First-principles data

## orthorhombic RuN2 (ruthenium dinitride) in #58, (101) surface
r2SCAN results
remark: on (101), O next to Ru, H to N and Ru
r2SCAN E_act for H2O_ads dissociation: 0.76 eV
kinetic barrier to dissociative adsorption of H2O gas with the r2SCAN meta-GGA: 0.05 eV
E_TS(H2O dissociation, r²SCAN): 0.05 eV

## orthorhombic DyMnAl in #74
r2SCAN results
density of states at the Fermi energy: 0.789 per eV per atom

## MgTa2O6 in P42/mnm
r²SCAN+rVV10 results
shear modulus: 102 GPa
elastic modulus: 261 GPa

## CuPbAs in P4/nmm
r2SCAN results
shear modulus: 8 GPa
elastic modulus: 23 GPa

## AsSe2 in C2
HSE06 results
calculated bandgap energy: 1.8 eV

## hexagonal Ti3GeC2 in #194
r²SCAN+rVV10 results
bulk elastic modulus: 192 GPa
measured: bulk modulus = 169 GPa (sound velocities)

## triclinic KCdGeAs2 in #2
DD-r²SCANH with spin-orbit coupling results
calculated bandgap energy: 1.5 eV

## rhombohedral Mo2O3 (dimolybdenum trioxide) in #167, (10-17) surface
r2SCAN results
E_surf: 2.4 J/m^2

## tetragonal CuGa5Se8 in #111
a learned potential, on slabs that it relaxed and DFT didn't results
weighted surface energy ⟨γ⟩ from the Wulff construction (slabs optimised with an ML potential, not with DFT): 0.57 J/m^2
fractional contribution of the dominant facet family to the Wulff surface area, using MLFF-relaxed rather than DFT-relaxed slabs: 37 %
flatness of the equilibrium crystal shape from slabs relaxed with a machine-learning potential rather than DFT: 1.764
elongation of the Wulff construction from slabs optimized with a machine learning interatomic potential but not with DFT: 1
sphericity of the equilibrium crystal shape from slabs relaxed with a machine-learning potential rather than DFT: 0.90

## LaCu2Sb2 in Cmcm
r2SCAN results
magnetization M: 0.0 μ_B/atom

## cubic Mn3Co20B6 in #225
r2SCAN results
maximum atomic magnetic moment μ_max: 3.47 Bohr magnetons
saturation magnetisation μ_0M_s: 1.54 T
unsigned degree of spin polarisation at E_F: 36 %
energy by which FM order is favored over the best competing order: 26 meV per magnetic atom
measured: Mn3Co20B6 (alloy, Fm-3m): saturation moment per atom = 0.6931 μB (6 K, SQUID magnetometry)

## rhombohedral GeAs2Te4 in #166
HSE06 results
calculated direct gap E_g^dir: 0.68 eV
calculated E_g (with SOC): 0.26 eV